crystal, symmetry, case, functional, remark, result, lab value
CuAlTe2, I-42d, -, AK13, -, calculated largest eigenvalue gap in the neighborhood of the Fermi level 2.051 eV; calculated energy gap between occupied and unoccupied states 2.051 eV, band gap 2.06 eV
In₃GaSe₃S, -, "Pb incorporated on the Ga sublattice in a sheet, substituted fraction x = 1/4", hybrid DFT (HSE06), -, calculated largest eigenvalue gap in the neighborhood of the Fermi level 1.286 eV; calculated energy gap between occupied and unoccupied states 0.000 eV, -
MoO₃-II, -, -, hybrid DFT (HSE06), -, calculated largest eigenvalue gap in the neighborhood of the Fermi level 3.306 eV; calculated energy gap between occupied and unoccupied states 3.306 eV, "MoO3 (Pnma): band gap 2.8 eV (powder, diffuse reflectance)"
Y₂Sc₃In₃N₈, "C2/m, monoclinic", "Lu incorporated on the Y sublattice, substituted fraction x = 1/4", hybrid DFT (HSE06), -, calculated largest eigenvalue gap in the neighborhood of the Fermi level 2.552 eV; calculated energy gap between occupied and unoccupied states 2.552 eV, -
RhSbSe, "P2₁3, cubic", "Ge incorporated on the Sb sublattice, substituted fraction x = 1/16", hybrid DFT (HSE06), -, calculated largest eigenvalue gap in the neighborhood of the Fermi level 1.109 eV; calculated energy gap between occupied and unoccupied states 0.000 eV, -
keatite (SiO₂), -, "Ir incorporated on the Si sublattice (site 1 of 2), substituted fraction x = 1/12", hybrid DFT (HSE06), "doubtful: the run may have ended in a false, metastable or unconverged electronic or spin state", calculated largest eigenvalue gap in the neighborhood of the Fermi level 2.297 eV; calculated energy gap between occupied and unoccupied states 2.297 eV; net spin magnetic moment per cell 1 Bohr magnetons; highest spin moment of any atom 0.490 Bohr magnetons, "undoped SiO2 (quartz, P3121): band gap 9.0 eV (approximate)"
Lu₄Zr₃O₁₂, "P1̄, triclinic", -, hybrid DFT (HSE06), -, calculated largest eigenvalue gap in the neighborhood of the Fermi level 5.851 eV; calculated energy gap between occupied and unoccupied states 5.851 eV, -
Ga2Se2Te, I41md, "Pd substituting for Ga, 1 in 12", DSH, -, calculated largest eigenvalue gap in the neighborhood of the Fermi level 0.969 eV; calculated energy gap between occupied and unoccupied states 0.101 eV; net spin magnetic moment per cell 1 Bohr magnetons; highest spin moment of any atom 0.737 Bohr magnetons, -
titanite-type CaGe2O5, C2/c, "Co substituting for Ca, 1 in 4", hybrid DFT (HSE06), -, calculated largest eigenvalue gap in the neighborhood of the Fermi level 4.441 eV; calculated energy gap between occupied and unoccupied states 4.441 eV; net spin magnetic moment per cell 3 Bohr magnetons; highest spin moment of any atom 2.709 Bohr magnetons, -
chalcopyrite ZnGeAs₂, "I4̄2d, tetragonal", "Si incorporated on the Ge sublattice, substituted fraction x = 1/10", DFT (r2SCAN), -, calculated largest eigenvalue gap in the neighborhood of the Fermi level 0.703 eV; calculated energy gap between occupied and unoccupied states 0.703 eV, undoped ZnGeAs2 (I-42d): band gap 1.15 eV
Mo₂SSeTe₂, "P1, triclinic", "I incorporated on the Se sublattice, substituted fraction x = 1/6", hybrid DFT (HSE06), -, calculated largest eigenvalue gap in the neighborhood of the Fermi level 0.920 eV; calculated energy gap between occupied and unoccupied states 0.000 eV, -
pyrite-type MgO₂, -, "Te incorporated on the Mg sublattice, substituted fraction x = 1/16", hybrid DFT (HSE06), -, calculated largest eigenvalue gap in the neighborhood of the Fermi level 1.928 eV; calculated energy gap between occupied and unoccupied states 1.456 eV; net spin magnetic moment per cell 2 Bohr magnetons; highest spin moment of any atom 0.659 Bohr magnetons, "MgO2 (Pa-3): optical gap 4.41 eV (nanostructure, UV-Vis absorption)"
NaCaClBr₂, "Cmcm, orthorhombic", "neutral Na-on-Ca antisite defect, 30-atom supercell", hybrid DFT (HSE06), -, calculated largest eigenvalue gap in the neighborhood of the Fermi level 5.053 eV; net spin magnetic moment per cell 1 Bohr magnetons; highest spin moment of any atom 0.118 Bohr magnetons, -
ZnTe, -, -, DFT (PBEsol), -, calculated largest eigenvalue gap in the neighborhood of the Fermi level 1.242 eV; calculated energy gap between occupied and unoccupied states 1.242 eV, band gap 2.26 eV (298 K)
Ba2BiTaO6, R-3, "Pb substituting for Bi, 1 in 4", DFT (PBEsol), -, calculated largest eigenvalue gap in the neighborhood of the Fermi level 1.534 eV; calculated energy gap between occupied and unoccupied states 0.000 eV, "Ba2BiTaO6 (R-3): band gap 3.2 eV (film, 40 nm, optical absorption)"
MgCd₄S₃Se₂, "Cm, monoclinic", "Li incorporated on the Cd sublattice (next to 4 Se), substituted fraction x = 1/12", DFT (r2SCAN), -, calculated largest eigenvalue gap in the neighborhood of the Fermi level 1.496 eV; calculated energy gap between occupied and unoccupied states 0.000 eV, -
Pb₈SSe₃Te₄, "R3̄m, rhombohedral", "Bi incorporated on the Te sublattice (site 1 of 2), substituted fraction x = 1/8", hybrid DFT (HSE06), -, calculated largest eigenvalue gap in the neighborhood of the Fermi level 0.712 eV; calculated energy gap between occupied and unoccupied states 0.000 eV, -
Hf4ZrS5Se5, P3m1, "I substituting for Se (site 4 of 5), 1 in 15", r²SCAN+D3(BJ), doubtful, calculated largest eigenvalue gap in the neighborhood of the Fermi level 0.439 eV, -
Mg₃Cd₄S₄Se₃, "P1, triclinic", "Bi incorporated on the S sublattice (next to 1 Cd and 3 Mg), substituted fraction x = 1/8", hybrid DFT (HSE06), -, calculated largest eigenvalue gap in the neighborhood of the Fermi level 0.976 eV; calculated energy gap between occupied and unoccupied states 0.976 eV; net spin magnetic moment per cell 1 Bohr magnetons; highest spin moment of any atom 0.355 Bohr magnetons, -
Pb₂CdSeTe₂, "C2/m, monoclinic", "neutral missing Cd atom (next to 6 Te), 36-atom supercell", hybrid DFT (HSE06), "doubtful: the cells may differ in a second way, such as a distortion that only some of them made, so their differences needn't come from the stated change", calculated largest eigenvalue gap in the neighborhood of the Fermi level 0.639 eV, -
alpha-As2Te3, C2/m, "Sc substituting for As (6-fold site), 1 in 12", DFT (PBEsol), -, calculated largest eigenvalue gap in the neighborhood of the Fermi level 0.461 eV; calculated energy gap between occupied and unoccupied states 0.461 eV, undoped As2Te3 (C2/m): band gap 1.0 eV (298 K)
CsIF₆, "R3̄, rhombohedral", "Cl incorporated on the F sublattice, substituted fraction x = 1/18", DFT-LDA, -, calculated largest eigenvalue gap in the neighborhood of the Fermi level 3.603 eV; calculated energy gap between occupied and unoccupied states 3.603 eV, -
Ba₃CaRu₂O₉, "P6₃/mmc, hexagonal", "neutral Ca-on-Ba antisite defect (site 1 of 2), 30-atom supercell", r²SCAN+D3(BJ)-ATM, "not the ground state; doubtful: a missing or small moment may come from starting with too little spin, or none", calculated largest eigenvalue gap in the neighborhood of the Fermi level 0.672 eV; calculated energy gap between occupied and unoccupied states 0.672 eV, -
Cu2ZnSnS4, Pmn21, "Te substituting for S (site 1 of 3), 1 in 16", HISS, doubtful, calculated largest eigenvalue gap in the neighborhood of the Fermi level 1.502 eV, -